First-principles data

TiTaSi4 in F222, #22, +3% uniaxial strain along [100] by DFT (PBEsol) => average volume per atom 14.4 Å^3/atom
NbNi9Al2 in P4/mmm, #123, +1.5% uniaxial strain along [100] by DFT (PBEsol) => average volume per atom 11.3 Å^3/atom
ordered Hf0.5Zr0.5Se2 in P21/c, #14 by DFT (PBE) => average volume per atom 25.7 Å^3/atom
TaTe4 (tantalum tetratelluride) in P4/mcc, #124 by DFT (PBEsol) => average volume per atom 28.5 Å^3/atom; vs experimental value: TaTe4 (P4cc): volume 28.89 Å³/atom (diffraction)
cubic perovskite lead hafnate, started as Pmmm by DFT-LDA => average volume per atom 13.6 Å^3/atom; vs experimental value: PbHfO3 (Pbam): volume 14.10 Å³/atom (100 K, diffraction)
stannite-type Cu2HgSiTe4, -3.6% biaxial strain in the (001) plane by DFT (PBEsol) => average volume per atom 26.6 Å^3/atom
TaNbRu2Co2 in Imm2, #44 by PET-OMat-S (machine-learned potential) => average volume per atom 14.2 Å^3/atom
Fe3Ni2 in P4/mmm, #123 by EAM (force field) => average volume per atom 11.4 Å^3/atom